Computed values

Within MACE-MPA-0 (machine-learned potential), BiSbSTe₂ in Cm, No. 8 is found to have a mean atomic volume of 33.9 Å^3/atom.
In5As3Sb2 in Imm2 was studied in PBE, where its mean atomic volume equals 32.2 Å^3/atom.
Within MACE-MPA-0 (machine-learned potential), ZnCl2 in Pna21 is found to have a mean atomic volume of 29.4 Å^3/atom. Measurements on ZnCl2 (P21/c) find a volume of 25.10 Å³/atom (diffraction).
Al₂Ga₄Sb₃N₃ in Pm, No. 6 was studied in PBEsol, where its mean atomic volume equals 18.7 Å^3/atom.
Within PET-OMAD-S (machine-learned potential), MoZrN₂ in P-6m2, No. 187 is found to have a mean atomic volume of 10.8 Å^3/atom.
fluorite ZrO₂ was studied in MACE-MPA-0 (machine-learned potential), where its mean atomic volume equals 11.4 Å^3/atom. Experiment gives ZrO2 (Fm-3m) a volume of 10.99 Å³/atom (diffraction).
cubic TaKO₃ was studied in PBEsol, where its mean atomic volume equals 12.7 Å^3/atom. Experiment gives it a volume of 12.69 Å³/atom (298 K, diffraction).
Within PBE+D3(BJ), monoclinic MoTe₂ is found to have a mean atomic volume of 24.2 Å^3/atom. Experimentally, MoTe2 (P63/mmc) has a volume of 24.96 Å³/atom (diffraction).
NiMnAs₂O₆ in R3m, No. 160 was studied in LDA, where its mean atomic volume equals 11.3 Å^3/atom.
MoAs₂ in C2/m, No. 12 was studied in PBEsol, where its mean atomic volume equals 16.6 Å^3/atom. In the lab, MoAs2 (C2) shows a volume of 16.77 Å³/atom (diffraction).
Within PBEsol, NiAs-type IrSn in P63/mmc is found to have a mean atomic volume of 19.2 Å^3/atom. Experimentally, it has a volume of 19.05 Å³/atom (diffraction).
Pt₃PdS₄ in Fmmm, No. 69 was studied in r2SCAN, where its mean atomic volume equals 18.7 Å^3/atom.
SnTiMgO₅ in Cmc2₁, No. 36 was studied in rigid-ion Morse (force field), where its mean atomic volume equals 12.3 Å^3/atom.
AgP₂ in P2₁/c, No. 14 was studied in SevenNet-l3i5 (machine-learned potential), where its mean atomic volume equals 19.3 Å^3/atom. In the lab, it shows a volume of 18.76 Å³/atom (diffraction).
1T-PdTe₂ was studied in PET-OMAD-S (machine-learned potential), where its mean atomic volume equals 23.8 Å^3/atom. Experimentally, it has a volume of 23.90 Å³/atom (113 K, diffraction).
Within PBEsol, bcc Li is found to have a mean atomic volume of 20.1 Å^3/atom. As measured, it has a volume of 21.61 Å³/atom (293 K, diffraction).